| crystal | space group | system | experiment | theory | remark | atomic volume [A^3/atom] |
|---|---|---|---|---|---|---|
| ordered Ba₀.₅Sr₀.₅O | P6̄m2, hexagonal | 3:3 superlattice | - | PET-OMAD-S (machine-learned potential) | - | 18 |
| MgY₃C | Pm3̄m, cubic | - | - | r2SCAN+D3(BJ)-ATM | - | 25 |
| BaPdRuSiGe | C222 | 1 + 1 superlattice | - | DFT-PBEsol | - | 20 |
| SnSb | Pmma, orthorhombic | 1:1 superlattice | SnSb (Fm-3m): volume 28.79 Å³/atom (diffraction) | DFT (LDA) | - | 27 |
| SrAuSnPb | Amm2, orthorhombic | 1:1 superlattice | - | DFT-r2SCAN | - | 29 |
| CdAt₂ | I4̄2d, tetragonal | - | - | PET-MAD-S 1.6 (machine-learned potential) | doubtful: it relaxed to a cell whose proportions differ from the given one's by over 8% | 44 |
| NaSbSe₂ | R3̄m, rhombohedral | - | - | DFT-r2SCAN | - | 26 |
| TiWMoCo | Imm2, orthorhombic | - | - | MACE-MPA-0 (machine-learned potential) | - | 15 |